AgHgVO4 in C2 by r²SCAN → cell volume per atom 14 A^3/atom [experimental value: volume 14.04 Å³/atom (293 K, diffraction)]
CsBeInI₄ in P2₁/m, no. 11 by r2SCAN+rVV10 → cell volume per atom 39 A^3/atom
ordered Ba₀.₅Sr₀.₅F₂ in P4/mmm, no. 123 by r²SCAN → cell volume per atom 18 A^3/atom
CsInF₄ in Pbcm, no. 57 by r²SCAN → cell volume per atom 19 A^3/atom
SnBi₃ in R-3m, no. 166 by r2SCAN+rVV10 → cell volume per atom 33 A^3/atom
YCu₂Ge₂ in I4/mmm, no. 139 by r²SCAN → cell volume per atom 17 A^3/atom
C₁₀H₈N₄O₂ in P2₁/c, no. 14 by r2SCAN+rVV10 → cell volume per atom 10 A^3/atom [experimental value: volume 10.57 Å³/atom (224 K, diffraction)]
Ba₃Zn₁₁ in Immm, no. 71 by r²SCAN → cell volume per atom 23 A^3/atom
LiCa₂NpN₄ in I4/mmm, no. 139 by r²SCAN → cell volume per atom 14 A^3/atom
MgPd₃B in Cm, no. 8 by r²SCAN → cell volume per atom 14 A^3/atom
Ni₂GaP in P2₁/c, no. 14 by r²SCAN → cell volume per atom 12 A^3/atom
LiAgSn2Se4 in Fmm2 by r2SCAN+rVV10 → cell volume per atom 26 A^3/atom
Tb₃Rh₄Ge₁₃ in Pm-3n, no. 223 by r²SCAN → cell volume per atom 18 A^3/atom
ScMgCu₂ in P4/mmm, no. 123 by r²SCAN → cell volume per atom 16 A^3/atom
NiCu₂ in Cmcm, no. 63 by r²SCAN → cell volume per atom 11 A^3/atom
SrZrNi2As2 in P63/mmc by r²SCAN → cell volume per atom 19 A^3/atom